First-principles data

Crystal; Space group; Case; Method; Average volume per atom [A^3/atom]; measured
Mg-Ti-Ru compound MgTi3Ru4; R-3m; biaxially strained by +1% in the (0001) plane; DFT (PBEsol); 14.3; -
Sb6TeSe3; Pm; -; DFT (PBEsol); 28.0; -
BaNiO3-type BaTiSe3; -; +2% [0001] uniaxial strain; DFT-LDA; 24.2; -
Pt-Cu compound PtCu; Pm-3m; -; r2SCAN meta-GGA; 13.4; -
Sn7SSe5Te; R3m; -; PET-OMat-S (machine-learned potential); 28.0; -
cubic perovskite RbPbCl3; -; -; MACE-MPA-0 (machine-learned potential); 37.5; -
C8H8Br4; P21/c; -; PET-OMat-S+D3(BJ) (machine-learned potential); 13.1; volume = 13.40 Å³/atom (173 K, diffraction)
sodium mercury gallium oxide (NaHg2GaO4); I-42m; -; HSE12; 15.3; -
Li-Mg-W-Pd compound Li3MgW2Pd18; I4mm; -; SevenNet-0 (machine-learned potential); 15.2; -
SrTa2Sb2O11; Cm; -; HSE06 hybrid DFT; 15.5; -
hafnium tin oxide (Hf3SnO2); C2/m; -; DFT (PBEsol); 15.5; -
CaPb3; Pm-3m; -; DFT (PBEsol); 28.7; volume = 29.25 Å³/atom (diffraction)
CsMgF3; Pm-3m; started as I4/mcm; DFT (PBEsol); 14.6; -
SiTe2; I4/mcm; -; PBEsol+D3(BJ); 32.1; -
Al2PAs; R3m; biaxially strained by -0.8% in the (10-10) plane; GFN1-xTB (tight binding); 21.2; -
C18H14O2S2; P-1; -; r2SCAN+D3(BJ); 10.2; volume = 10.94 Å³/atom (293 K, diffraction)
AlSiO3; P-31m; -2% [1-100] uniaxial strain; HSE06 hybrid DFT; 10.6; -
cesium lithium tungsten oxide (CsLiWO4); I-4; -; PET-OMat-S (machine-learned potential); 23.1; -
RbVN2; Fd-3m; -; DFT (PBEsol); 17.4; -
scandium gallium aluminum nitride (ScGa3Al3N7); Cm; -3% [010] uniaxial strain; MACE-MPA-0 (machine-learned potential); 11.4; -
Ca-Y-Zn-Ga compound CaYZn2Ga2; P-3m1; -; r2SCAN meta-GGA; 20.9; -
Mg-Zr compound Mg5Zr3; I4/mmm; biaxially strained by -3% in the (001) plane; DFT (PBEsol); 21.0; -
Fe-Co-Pt compound Fe5Co2Pt; R3m; -; HSE06 hybrid DFT; 12.7; -
copper lead tungsten telluride (Cu6PbWTe8); F-43m; -; SG4; 26.6; -
chromium gallium nitride (Cr2GaN); R3m; ferromagnetically ordered; DFT (PBEsol); 10.7; -
Ag2CuNTe4; P-42c; -; DFT (PBEsol); 24.5; -
C10H8As3O6Ta; C2; -; HSE06+D3; 14.0; -
Co-Pt compound Co3Pt5; P4/mmm; -; EAM (force field); 13.4; -
C2H6Cl2SO; P2_1; -; rVV10; 12.6; -
potassium uranium oxide (K2UO4); Cmmm; -; SevenNet-l3i5 (machine-learned potential); 21.8; K2UO4 (I4/mmm): volume = 17.62 Å³/atom (diffraction)
yttrium copper oxide (YCu2O4); I4_1/a; biaxially strained by +3% in the (001) plane; r2SCAN meta-GGA; 11.3; -
barium zirconium selenide (Ba4Zr3Se10); I4/mmm; -; MACE-MPA-0 (machine-learned potential); 30.5; -